Simulation summary

Formula  Symmetry  System  Functional  Remark  Result  experiment
BeZn3S3Se  No. 160  -  PET-MAD-S 1.6 (machine-learned potential)  -  atomic volume 19.0 A^3/atom  -
Ta2O5  No. 65  (0 1 0) slab, t_film = 19.7 Å  LAK  -  electron affinity χ 4.31 eV  Ta2O5 (phase not stated): electron affinity = 3.3 eV
NbWS4  No. 187  point defect Ta_Nb, 1 out of 4  PBE+D3(BJ)  -  substitution energy -0.01 eV  -
C15b CaMgNi4  -  point defect In_Mg, 1 out of 4  PBE  -  mean density of states in a window of roughly ±0.4 eV centred on EF 0.899 states/eV per atom  -
ScSb3Se2Te4  -  point defect Te_Se^0 (3-fold site) in a sheet, supercell size: 20 atoms  PBEsol  doubtful  IP 4.87 eV  -
Si2CGe  No. 160  (11-20) slab, t_film = 6.8 Å  PBE+D3(BJ)  -  WF 4.64 eV  -
CoSbO4  No. 119  (1 0 0) slab, t_film = 5.9 Å  PBE  -  mean nearest-neighbour (NN) spacing 1.900 angstrom; distance between the top and bottom atomic planes of the slab 4.588 angstrom; shortest interatomic contact 1.757 angstrom  -
L10 NiMn  No. 123  (1 1 0) slab, t_film = 10.2 Å  LDA  -  mean density of states in a window of roughly ±0.2 eV centred on EF 0.658 states/eV per atom; spin polarisation near the Fermi level -37.92 %; maximum local spin moment 4.048 μB  -
Al3PAs2  No. 119  (1 0 0) slab, t_film = 8.0 Å  PBEsol+D3(BJ)  -  IP 5.36 eV  -
chalcopyrite ZnSiP2  I-42d  (110) surface, 9.5 Å film  PBE  -  IP 5.58 eV  -
TiGeSi  No. 15  -  r2SCAN  -  mean density of states in a window of roughly ±0.2 eV centred on EF 0.329 states/eV per atom  -
ScSbSe2Te  No. 160  2D sheet, number of layers: 1  SCAN  -  calculated smallest direct gap 0.782 eV  -
MnBi2Te4  No. 166  point defect V_Mn^0, vs. pure elements, 28 atoms/cell  LDA  doubtful: it includes the strain energy of another functional's geometry  formation energy 0.19 eV  -
half-Heusler ZrPtSn  -  (1 1 0) slab, t_film = 9.1 Å  r2SCAN+D3(BJ)  doubtful: it includes the strain energy of another functional's geometry  E_surf 2.17 J m-2  -
PbSnSSe  No. 156  (11-20) slab, t_film = 4.1 Å  PBEsol  -  IP 4.88 eV  -
SnSb  -  film, in (100) orientation,, thickness ~15 Å, Si replacing the outermost Sn atoms  PBEsol  -  mean nearest-neighbour (NN) spacing 2.885 angstrom; thickness between the outermost atoms 11.70 angstrom; distance from a substituted site to the nearest host atom in the film 2.725 angstrom  -
LiMnAs  No. 129  point defect C_i^0, vs. pure elements, 24 atoms/cell  RPBE  doubtful: it includes the strain energy of another functional's geometry  formation energy 2.16 eV  -
wurtzite GaN  P63mc  (10-10) surface, 5.6 Å film  HSE06@PBE  -  IP 6.59 eV  GaN (P63mc): ionisation energy = 7.5 eV (p-type; sum of electron affinity and band gap)
InGaSe2  No. 160  2D sheet, number of layers: 1  LDA  doubtful: it includes the strain energy of another functional's geometry  formation energy from the elements -0.45 eV per atom  -
CsCl-type MgRh  Pm-3m  -  PBEsol  -  atomic volume 14.7 A^3/atom  volume = 14.88 Å³/atom (diffraction)
Sn2GeSeTe2  P3m1  (11-20) surface, 6.5 Å film  WC  -  electron affinity χ 4.05 eV  -
Ga5As3Sb2  Cm  -  r2SCAN  -  calculated maximum gap around the Fermi energy 0.503 eV; calculated gap between the highest occupied and lowest unoccupied levels 0.503 eV  GaAs0.6Sb0.4 (alloy, F-43m): band gap = 0.95 eV (298 K, E0 transition; flash-evaporated films and bulk samples, optical measurement)
Au  Im-3m  (111) surface, 9.4 Å film  LDA  -  mean density of states in a window of roughly ±0.2 eV centred on EF 0.348 states/eV per atom  -
Mg2SnSiN4  No. 82  point defect V_Mg^0 (site 1 of 2), supercell size: 32 atoms  PBE  -  net magnetic moment of the simulation cell (spin only) 2 μB; maximum local spin moment 0.460 μB  -